First-principles data

MnP-type PdGe in Pnma, #62; r2SCAN (remark: doubtful: it includes the strain energy of another functional's geometry); formation energy per atom -0.42 eV per atom
monoclinic CsVSe2O6 in Cc, #9; PBE+U; formation energy per atom -1.79 eV per atom
half-Heusler MgAuSn in F-43m, at 1.5 GPa; PBE; min. optical phonon freq. at Γ (imag. as negative) 130.0 cm⁻¹
rhombohedral ScB4P5 in R3m, #160; GFN1-xTB (tight binding); computed Eg 0.00 eV
cubic SrHfO3 in Pm-3m; HSE06@PBE; computed direct gap Eg,dir 5.858 eV [lab value: SrHfO3 (Pnma): band gap 6.1 eV (film, spectroscopic ellipsometry)]
Mo4SeTe7 in P3m1, +1% biaxial strain in the (0001) plane; rev-vdW-DF2; atomic volume 25.1 Å^3/atom
orthorhombic SrHoMn4O7 in Cmc21, #36; r2SCAN (remark: 4f levels left out); computed lowest unoccupied minus highest occupied band energy on the Brillouin-zone sampling grid (can exceed the band gap, 0 if smaller than 0.1 eV) 0.00 eV
orthorhombic RbLuTi2O6 in Amm2, #38, on the lattice of KLuTi2O6; PBEsol+U; computed direct gap Eg,dir 3.052 eV
hexagonal ordered W0.25Mo0.75C in P63/mmc, #194, +2.4% biaxial strain in the (0001) plane; r2SCAN; atomic volume 10.9 Å^3/atom
tetragonal ordered Ba0.5Ca0.5TiO3 in P4/mmm, #123, at 8 GPa; PBE; atomic volume 11.9 Å^3/atom
InAl2P3 in P3m1, -1.2% biaxial strain in the (0001) plane; PBEsol; low-frequency dielectric constant 11.3
orthorhombic ordered Ca0.5Sr0.5SnSe3 in Imm2, #44; vdW-DF (remark: doubtful: it includes the strain energy of another functional's geometry); formation energy per atom -0.89 eV per atom
tetragonal AgGaSeTe in P4/mmm, #123; PBE; min. optical phonon freq. at Γ (imag. as negative) -69.32 cm⁻¹
orthorhombic SbSeI in Pnma, #62, -0.5% uniaxial strain along [100]; PBE+D3(BJ) (remark: doubtful); direction-averaged hole mass mh (harmonic mean) 0.680 m₀
rhombohedral InBN2 in R3m, #160; PBE; direction-averaged hole mass mh (harmonic mean) 0.307 m₀
trigonal Mn2Sb2Te5 in P-3m1, #164, spins ferromagnetic; r2SCAN (remark: doubtful: so small a gap may close between the k-points); computed Eg 0.02 eV
cubic Laves phase EuAl2; LDA (VWN) (remark: doubtful); electronic density of states near the Fermi level (within about 0.2 eV) 1.151 states/eV per atom; electron spin polarization in an energy window around EF 61.06 %
tetragonal Fe2CoNi in P4/mmm, #123, +1% biaxial strain in the (001) plane, other dimensions held; r2SCAN; computed Eg 0.00 eV
orthorhombic MnCo2Ni in Pmm2, #25; PBE; lattice parameter a 2.516 Å; b-axis lattice constant 3.501 Å; cell parameter along the c axis 5.032 Å; mass per unit volume 8.671 g cm⁻³; average nearest-neighbor distance 2.463 Å
orthorhombic Sr3TiRu2O9 in Cmmm, #65, +0.75% uniaxial strain along [100]; PBE; atomic volume 12.4 Å^3/atom
altaite (PbTe), -1% uniaxial strain along [001]; optB88-vdW; atomic volume 36.5 Å^3/atom [lab value: unstrained PbTe (Fm-3m): volume 33.90 Å³/atom (diffraction)]
hexagonal ordered ZrTa0.5Nb0.5N2 in P-6m2, #187; PBE; electronic density of states near the Fermi level (within about 0.2 eV) 0.394 states/eV per atom; G_VRH 157.8 GPa; Young's modulus (Voigt–Reuss–Hill average) 399.0 GPa; elastic stiffness coefficient c11 516.9 GPa; elastic stiffness coefficient c12 174.6 GPa; elastic stiffness coefficient c13 148.8 GPa
CsCl-type CuZr; RPBE (remark: doubtful); maximum site-projected spin moment 0.002 μ_B
hexagonal AlB3N4 in P-6m2, #187, at 2 GPa; PBE+D3(BJ); atomic volume 9.7 Å^3/atom